ScGa₂AlN₄ [Pmm2, #25], +3% strain applied along the [100] axis by GGA-PBEsol → calculated smallest valence-to-conduction band gap at the same k-point 2.730 eV
Te₄Sb₃AsCl₄ [Cm, #8] by rVV10 → calculated smallest valence-to-conduction band gap at the same k-point 0.682 eV
magnesium hexafluorozirconate [Fm-3m, #225] by DD-RSH-CAM → calculated smallest valence-to-conduction band gap at the same k-point 14.10 eV
Mg₃HgO₄ [P-6m2, #187] by r2SCAN meta-GGA → calculated smallest valence-to-conduction band gap at the same k-point 0.249 eV
Li₃LaBi₂ [P-3m1, #164] by LC-ωPBE → calculated smallest valence-to-conduction band gap at the same k-point 4.978 eV
MgAg₂GeSe₄ [I-4, #82], uniaxial [100] strain of +1.6%, laterally clamped by B1WC → calculated smallest valence-to-conduction band gap at the same k-point 1.481 eV, strain energy 1.262 meV/atom, σ (uniaxial, tension positive) 1.078 GPa
RbNaAsH [P3m1, #156] by LDA+SOC → calculated smallest valence-to-conduction band gap at the same k-point 0.720 eV
Pb₃In₂O₅Se [P4/mmm, #123] by HSE06 hybrid DFT → calculated smallest valence-to-conduction band gap at the same k-point 1.382 eV
SiGe [Pmma, #51] by revM11 → calculated smallest valence-to-conduction band gap at the same k-point 4.927 eV
Sn2S3Se [Ima2], -3% biaxial strain in the (001) plane by HISS → calculated smallest valence-to-conduction band gap at the same k-point 1.569 eV
beryllium sulfide [P4₂/mnm, #136], +0.5% strain applied along the [001] axis by r2SCAN meta-GGA → calculated smallest valence-to-conduction band gap at the same k-point 4.384 eV
InAlN₂ [R-3m, #166] by DD-PBE0 → calculated smallest valence-to-conduction band gap at the same k-point 3.381 eV; vs measured: Al0.5In0.5N (alloy, wurtzite, P63mc): optical gap 2.56 eV (film, sputtered on sapphire, degenerate n-type 10^20-10^21 cm-3, Burstein-Moss shifted)
GaBNP [P3m1, #156], under 8 GPa pressure by AM05 → calculated smallest valence-to-conduction band gap at the same k-point 0.609 eV
MgZnSe₂ [R3m, #160], under 6 GPa pressure by DD-r2SCANH → calculated smallest valence-to-conduction band gap at the same k-point 3.658 eV
HgIn₄Sb₄S [R3m, #160], +1% strain applied along the [1-100] axis by HSE06 hybrid DFT → calculated smallest valence-to-conduction band gap at the same k-point 0.154 eV, strain energy 0.439 meV/atom, σ (uniaxial, tension positive) 0.404 GPa
Ti3N4 [Pnma] by HSE06 hybrid DFT → calculated smallest valence-to-conduction band gap at the same k-point 0.998 eV
Zn2Ge2P3As [C2] by N12-SX → calculated smallest valence-to-conduction band gap at the same k-point 2.175 eV
tetragonal barium metaplumbate, +1% (100) biaxial strain by optB88-vdW (remark: doubtful: the gap is so narrow that the bands may be crossed or inverted) → calculated smallest valence-to-conduction band gap at the same k-point 0.162 eV
Hf₃GeO₈ [P-43m, #215] by HSE06 hybrid DFT → calculated smallest valence-to-conduction band gap at the same k-point 6.152 eV
CsRb₂P [Fm-3m, #225] by HSE06 hybrid DFT → calculated smallest valence-to-conduction band gap at the same k-point 1.675 eV
NaGaIn₂Br₆ [R-3, #148] by GGA-PBEsol → calculated smallest valence-to-conduction band gap at the same k-point 1.728 eV
Ga2BP3 [P3m1], -0.75% biaxial strain in the (0001) plane by HSE06 hybrid DFT → calculated smallest valence-to-conduction band gap at the same k-point 1.787 eV
alpha-tellurium dioxide, +2.4% strain applied along the [100] axis by AM05 → calculated smallest valence-to-conduction band gap at the same k-point 2.971 eV; vs measured: unstrained TeO2 (alpha-TeO2 (paratellurite), P41212): smallest direct gap 3.79 eV (powder, diffuse reflectance spectroscopy)
ScAlN₂ [P-4m2, #115], -1% (110) biaxial strain by GLLB-SC → calculated smallest valence-to-conduction band gap at the same k-point 5.151 eV
Cs₂GeP₂ [Ibam, #72], -2.4% (100) biaxial strain by HSE06 hybrid DFT → calculated smallest valence-to-conduction band gap at the same k-point 2.421 eV, strain energy 6.919 meV/atom, average in-plane normal stress (+ tensile, − compressive) -1.360 GPa
CdGa₄Sb₄Se [R3m, #160] by HSE06 hybrid DFT → calculated smallest valence-to-conduction band gap at the same k-point 0.715 eV, hole conductivity effective mass (directional harmonic mean) 0.101 m₀
aluminum antimonate [Cmcm, #63] by r2SCAN meta-GGA → calculated smallest valence-to-conduction band gap at the same k-point 2.090 eV
RbGaBr₃ [C2/m, #12] by HSE06 hybrid DFT → calculated smallest valence-to-conduction band gap at the same k-point 4.116 eV
SrCaO₂ [I4₁/amd, #141], +3% strain applied along the [110] axis by HSE06 hybrid DFT → calculated smallest valence-to-conduction band gap at the same k-point 4.932 eV
AlBP₂ [Pmn2₁, #31], +2.25% strain applied along the [100] axis by HSE06 hybrid DFT → calculated smallest valence-to-conduction band gap at the same k-point 1.349 eV
Ca₂TeF₂ [I4/mmm, #139], at the lattice parameters of Sr₂TeF₂ by GGA-PBEsol → calculated smallest valence-to-conduction band gap at the same k-point 2.112 eV
Sr₃STe₂ [I4/mmm, #139] by MN15 → calculated smallest valence-to-conduction band gap at the same k-point 3.731 eV